Computed values

Crystal & Symmetry & Case & Theory & Remark & Result & observed \\
\hline
SnGe3O8 & C2/m, monoclinic & - & RPBE & - & computed smallest direct gap 1.497 eV & - \\
HfSTe & - & sheet & LDA & doubtful & density of states within about 0.2 eV of the Fermi energy 0.271 states/eV per atom & - \\
RuCuNi & I4mm, tetragonal & - & LAK & - & computed VBM–CBM gap 0.00 eV & - \\
La3InO & Pm-3m & on the lattice of Pr3InO & PBEsol & - & density of states within about 0.2 eV of the Fermi energy 0.574 states/eV per atom; Hill-averaged shear modulus GH 52.35 GPa; Hill Young's modulus EH 135.8 GPa; C11 205.0 GPa; C12 65.18 GPa; C44 43.09 GPa & - \\
In2O3 & Pbcn & +0.5% biaxial strain in the (001) plane & MACE-MPA-0 (machine-learned potential) & - & V/N 12.9 Å³/atom & unstrained In2O3 (R-3c): volume = 12.61 Å³/atom (diffraction) \\
In3GaO6 & R3, rhombohedral & - & PBE & doubtful & orientationally averaged electronic relative permittivity εr,∞ 5.148; zero-frequency electronic refractive index (directional average) 2.269 & - \\
CoNi3Si4 & R3, rhombohedral & -1% biaxial strain in the (0001) plane & PBEsol & - & computed VBM–CBM gap 0.00 eV & - \\
Sn4SSe3 & Pm, monoclinic & +2% uniaxial strain along [001] & PBE & doubtful & directional harmonic mean hole mass ⟨1/mh*⟩⁻¹ 0.354 m_e & - \\
SnWS5 & I4mm & - & PBEsol & - & E_form -0.05 eV/atom & - \\
SiGe & Imm2, orthorhombic & - & PBEsol & - & Hill-averaged shear modulus GH 56.73 GPa; Hill Young's modulus EH 138.0 GPa; Poisson's ratio (Hill) 0.216; empirical-model Hv 8.567 GPa; polycrystalline longitudinal sound velocity 6.314 km s⁻¹ & - \\
Ho5Co2Hg2In2 & Pbam, orthorhombic & - & PBE & - & E_form -0.40 eV/atom & - \\
GeBiSbS4 & R3m, rhombohedral & - & rev-vdW-DF2 & - & V/N 23.8 Å³/atom & - \\